Calculated properties

Formula; Space group; expt.; Functional; Remark; Volume [Å³/atom]
Ru2Co3Ni2; R3m; -; r2SCAN; -; 11.8
Pt₃Sc₂Ca; P4/mmm; -; PBEsol; -; 18.4
LaO₂; Amm2; -; MACE-MPA-0 (machine-learned potential); -; 15.7
W₅MoBa₂Se₆; Pm; -; optPBE-vdW; -; 23.2
CuGaOs₂LaC; P4mm; -; PBEsol; -; 15.4
Sc₂Se₃; P2₁/m; -; PET-OMAD-S (machine-learned potential); -; 23.7
AlWNbTi; P4mm; -; PBEsol; -; 16.1
CoY₆Br₁₀; P-1; -; PET-OMat-S (machine-learned potential); -; 32.9
Ta₂Si; Pnma; -; r2SCAN; -; 16.2
Cs3H2F; Immm; -; BLYP; -; 32.9
Bi₄SiGeO₁₀; Cm; -; r2SCAN; -; 14.3
ordered In₀.₅Ga₀.₅Te; P-3m1; -; r2SCAN+D3(BJ); -; 33.2
Al₆SbPAs₄; Cm; -; PET-OMAD-S (machine-learned potential); -; 23.4
AlCr₄Te₈; F-43m; -; MACE-MPA-0 (machine-learned potential); -; 28.1
IrFeV₆; Pm-3; -; HSE06; -; 12.7
AlAgNiTi₃; I4/mmm; -; MACE-MPA-0 (machine-learned potential); -; 15.6
In₂Fe₈Zr₃Hf₃; Cm; -; PBEsol; -; 14.8
Cu2MgSnSTe3; Cm; -; HSE06; -; 27.5
Sn₂CdPbSe₃S; Cm; -; LDA; -; 24.9
Al₂Hg₄Cu₂TeSe₇; Pm; -; PET-OMat-S (machine-learned potential); -; 26.9
HfZr3VN5; I4mm; -; r2SCAN; not the ground state; 11.6
Sc₂Te₃; R-3; Sc2Te3 (Fddd): volume = 29.41 Å³/atom (298 K, diffraction); PBEsol; -; 28.8
Au₉Ti; C2/m; -; PBEsol; -; 16.8
AlNdSiGe; P3m1; -; MACE-MPA-0 (machine-learned potential); -; 21.5